First-principles data

ordered Sn0.1Si0.9 [I-4m2, no. 119]
functional: GFN1-xTB (tight binding)
mean atomic volume: 22.8 Å3/atom

Re4S2SeTe5 [P3m1, no. 156]
functional: rev-vdW-DF2
mean atomic volume: 21.9 Å3/atom

C54-titanium disilicide, +1.5% biaxial strain in the (001) plane
functional: PBE
mean atomic volume: 14.6 Å3/atom
experiment: unstrained TiSi2 (Fddd): volume 14.14 Å³/atom (diffraction)

pyrite-type ruthenium ditelluride
functional: PBEsol
mean atomic volume: 21.9 Å3/atom
experiment: volume 21.75 Å³/atom (diffraction)

D022 Ni3V [I4/mmm, no. 139], +0.5% uniaxial strain along [001]
functional: PET-OMat-S (machine-learned potential)
mean atomic volume: 11.2 Å3/atom
experiment: unstrained Ni3V (I4/mmm): volume 11.31 Å³/atom (diffraction)

HgZnSTe [P3m1], at 3 GPa
functional: PBEsol
mean atomic volume: 25.1 Å3/atom

tin germanide Sn5Ge7 [C2, no. 5]
functional: revTPSS
mean atomic volume: 24.0 Å3/atom

ordered Sn0.25Si0.75O2 [P-4m2, no. 115], at 6 GPa
functional: PBEsol
mean atomic volume: 18.7 Å3/atom

InGa2As3 [Imm2], at 1.5 GPa
functional: PBEsol
mean atomic volume: 23.8 Å3/atom

potassium scandium titanium oxide KScTi2O6 [Amm2, no. 38]
functional: PBE
mean atomic volume: 12.3 Å3/atom

As2Ga3P [Imm2, no. 44]
functional: GFN1-xTB (tight binding)
mean atomic volume: 23.4 Å3/atom

CdHgZnTe3 [Imm2], -1.5% biaxial strain in the (001) plane
functional: CHGNet 0.3.0 (machine-learned potential)
mean atomic volume: 34.0 Å3/atom